Simulation summary

* CoNi14Cu (space group Amm2, #38), neutral Cu-on-Ni antisite (Cu_Ni) (site 6 of 7), supercell of 48 atoms: r²SCAN mean density of states in a window of roughly ±0.4 eV centred on E_F 1.151 states/eV per atom, spin polarization P close to the Fermi level -73.60 %, net μ_spin per cell 34.19 Bohr magnetons, maximum local spin moment 2.026 Bohr magnetons
* ordered W0.625Mo0.375(10-10) (space group R32, #155), 4.1 Å thick layer: HSE06 theoretical band gap E_g 0.00 eV
* CaBe2Ge2-type ThCo2P2, As substituting for P (As_P) (4-fold site), 1 out of 12: r²SCAN mean density of states in a window of roughly ±0.4 eV centred on E_F 0.355 states/eV per atom, spin polarization P close to the Fermi level 5.29 %, net μ_spin per cell 4.095 Bohr magnetons, maximum local spin moment 0.944 Bohr magnetons
* Fe5NiIr5Ga (space group P1): GGA-PBEsol (remark: not the ground state) theoretical band gap E_g 0.00 eV
* Rh3In3Ga (space group R-3m, #166): MACE-MPA-0 (machine-learned potential) E_form -0.41 eV/atom
* VRuIrGa(110) (space group F-43m, #216), 4.2 Å thick layer: GGA-PBEsol (remark: doubtful) maximum local spin moment 0.000 Bohr magnetons
* Cr2RhN (space group R3m), (11-20) surface, 8.0 Å film: r²SCAN+rVV10 surface energy per unit area 3.07 J/m^2
* Pd8AuZn2(100) (space group C2/m, #12), 13.1 Å thick layer: GGA-PBEsol mean density of states in a window of roughly ±0.2 eV centred on E_F 0.944 states/eV per atom
* Sc7Co2S2 (space group Imm2), (010) surface, 6.8 Å film: PBEsol+DMFT largest lasting magnetic moment of any d shell in the paramagnetic regime 0.090 Bohr magnetons, max. instantaneous d moment 1.378 Bohr magnetons, quasiparticle mass renormalization 1.034
* ordered Cs0.5Rb0.5LaO2(11-20) (space group P-6m2, #187), 7.4 Å thick layer: GGA-PBEsol E_vac − E_VBM 2.76 eV
* SrZn (space group Pnma, #62): HSE06 (remark: doubtful: it includes the strain energy of another functional's geometry) E_form -0.16 eV/atom
* ordered LaPSe0.5S0.5 (space group Pnma, #62): r²SCAN ρ 5.139 g cm⁻³, average distance from each atom to its closest neighbor 2.709 angstrom, unit-cell parameter a 5.818 angstrom, unit-cell parameter b 5.698 angstrom, unit-cell edge length c 17.58 angstrom, mean nearest-neighbour (NN) distance of sulfur for a coordination number of 5 3.012 angstrom
* scheelite-type BaWO4, Se substituting for O (Se_O), 3.12% Se-doped: r²SCAN (remark: doubtful: the cell isn't fully relaxed) theoretical largest energy gap near the Fermi level 3.510 eV, theoretical HOMO-LUMO energy gap ΔE_HL 3.510 eV
* In4NP2As (space group Amm2, #38), neutral As vacancy (V_As), supercell of 32 atoms: r²SCAN mean outward NN displacement Δr around the defect -0.263 angstrom, max. displacement of host atoms 0.529 angstrom
* RuAl2(001) (space group I4/mmm, #139), 12.6 Å thick layer: LDA theoretical band gap E_g 0.00 eV [observed: bulk RuAl2 (Fddd): band gap 0.3 eV (polycrystal, 95% dense, Arrhenius fit of resistivity above 500 K)]
* BaPdAg2Ga4 (space group R-3m), Ni substituting for Pd, 1 in 4: HSE06 mean density of states in a window of roughly ±0.4 eV centred on E_F 0.343 states/eV per atom
* Cd3HgZn4S8 (space group Pm), neutral Cd vacancy (site 1 of 3), 32-atom cell, from the pure elements: r²SCAN+SOC formation enthalpy 4.09 eV
* 4H-NbSe2 (space group P-6m2): LAK mean density of states in a window of roughly ±0.4 eV centred on E_F 0.712 states/eV per atom
* HfTi2Ni2Si3 (space group Pm): r²SCAN mean density of states in a window of roughly ±0.4 eV centred on E_F 0.779 states/eV per atom
* In2Ga2Al3As7 (space group Cm, #8): SCAN theoretical largest energy gap near the Fermi level 1.045 eV, theoretical HOMO-LUMO energy gap ΔE_HL 1.045 eV
* NaBeP (space group P-6m2), In substituting for Be, 1 in 12: r²SCAN unit-cell parameter a 3.714 angstrom, unit-cell edge length c 4.481 angstrom, mean distance between the dopant and its 3 nearest neighbours 2.424 angstrom, relative change in volume per atom 3.326 %
* La3AlO(100) (space group Cmcm, #63), 3.8 Å thick layer: HSE06 mean density of states in a window of roughly ±0.2 eV centred on E_F 0.863 states/eV per atom
* NaBeSb (space group P63/mmc), Si substituting for Sb, 1 in 8: GGA-PBEsol (remark: doubtful) net μ_spin per cell 0.498 Bohr magnetons, maximum local spin moment 0.046 Bohr magnetons
* ordered Ba0.5Sr0.5Au2, (100) slab, approximately 7 Å in thickness, {11-20}-oriented in the parent hexagonal frame, silver in place of the outermost gold: vdW-DF-C09 mean density of states in a window of roughly ±0.2 eV centred on E_F 0.312 states/eV per atom
* LaIrSbO6 (space group P312): MACE-MPA-0 (machine-learned potential) second-order elastic constant C44 47.91 GPa, Poisson's ratio from the Hill-averaged bulk and shear moduli 0.350, polycrystalline longitudinal elastic wave velocity v_l 5.125 km s⁻¹, polycrystalline shear wave velocity 2.459 km s⁻¹, Θ_D (elastic) 340.1 K
* Si(010) (space group P21/m, #11), hydrogen-terminated film, 5.8 Å thick: r²SCAN E_surf with the bulk solid and H2 molecules as reference states 0.099 J/m^2
* spinel ZnGa2O4 (space group Fd-3m, #227), Hf substituting for Ga (Hf_Ga), 1 out of 8: r²SCAN (remark: doubtful) substitutional energy -1.75 eV
* ordered Hf0.5Zr0.5As0.5P0.5 (space group P-3m1, #164): optB88-vdW mean density of states in a window of roughly ±0.4 eV centred on E_F 0.284 states/eV per atom
* Si7C3 (space group Cm, #8), Bi substituting for Si (Bi_Si) (site 4 of 7), 1 out of 21: SG4 mean density of states in a window of roughly ±0.4 eV centred on E_F 0.114 states/eV per atom
* Ba5Bi3O (space group Fmmm, #69), neutral Bi vacancy (V_Bi) (site 3 of 3), 36-atom cell, chemical potentials of the pure elements: r²SCAN+D3(BJ) formation enthalpy 2.08 eV
* NbGeC2 (space group P3m1, #156), Ta substituting for Nb (Ta_Nb) (site 2 of 4), 25% Ta-doped: r²SCAN unit-cell parameter a 3.302 angstrom, unit-cell edge length c 22.27 angstrom, mean distance between the dopant and its 4 nearest neighbours 2.064 angstrom, relative change in volume per atom -0.076 %
* Mg2CuPt11Ga2 (space group I4mm, #107), middle dopant–dopant configuration: r²SCAN shortest Cu–Cu distance 3.813 angstrom